Simulation summary

SnMg₆Ca₂P₆ (R3̄); DFT (r2SCAN); mean atomic volume 21.7 Å³ per atom
B3 magnesium selenide; r²SCAN+rVV10; mean atomic volume 26.0 Å³ per atom
Fe₂ErGe₂C (P4/mmm); DFT (r2SCAN); mean atomic volume 14.1 Å³ per atom
ZnSn2TeO8 (C2/m); SCAN; mean atomic volume 11.7 Å³ per atom
MgK₆Cl₈ (Fm3̄m); DFT (r2SCAN); mean atomic volume 31.6 Å³ per atom
W₃Ti₅C₈ (R3̄m); DFT (r2SCAN); mean atomic volume 10.1 Å³ per atom
InCsSb₂As₂ (C222₁); r²SCAN+rVV10; mean atomic volume 35.7 Å³ per atom
SnTiPb₂O₆ (P4mm); DFT (r2SCAN); mean atomic volume 13.3 Å³ per atom
Ta₂TiO₇ (C2/m); r²SCAN+U; mean atomic volume 13.4 Å³ per atom
SnIn₅O₈ (F4̄3m); r²SCAN+rVV10; mean atomic volume 14.4 Å³ per atom
tantalum dioxybromide (TaO₂Br) (P4/mmm); DFT (r2SCAN); mean atomic volume 20.9 Å³ per atom
columbite-(Mn) (manganese niobate); r²SCAN+U; mean atomic volume 11.8 Å³ per atom [measured: volume 11.73 Å³/atom (diffraction)]
RuTa₄Hf (P4mm); DFT (r2SCAN); mean atomic volume 17.7 Å³ per atom
Nb₃Se (P4₂/nbc), spin polarization neglected; DFT (r2SCAN); mean atomic volume 17.3 Å³ per atom
Al₂GeTe (I4̄2d); hybrid DFT (HSE06); mean atomic volume 26.8 Å³ per atom
Ag₂YLi₂Te₄ (P3̄m1); optB86b-vdW; mean atomic volume 26.0 Å³ per atom
WTa₄HfAs₆ (P3m1); DFT (r2SCAN); mean atomic volume 17.5 Å³ per atom
SnCdKRb (Pmmn); DFT (r2SCAN); mean atomic volume 40.0 Å³ per atom
ZnCd₂S₃ (Imm2); DFT (r2SCAN); mean atomic volume 23.2 Å³ per atom
Rb4LiSn8TeBr19 (P2); HSEsol; mean atomic volume 31.6 Å³ per atom
distrontium cerate (Sr₂CeO₄) (Pbca); DFT (r2SCAN); mean atomic volume 17.2 Å³ per atom
In₆Hg₃P₅S₄ (I4̄m2); r²SCAN+rVV10; mean atomic volume 26.0 Å³ per atom
PtAcAs (P2₁3); DFT (r2SCAN); mean atomic volume 25.0 Å³ per atom
BiAsO₃ (P2₁/c); r²SCAN+D4; mean atomic volume 15.1 Å³ per atom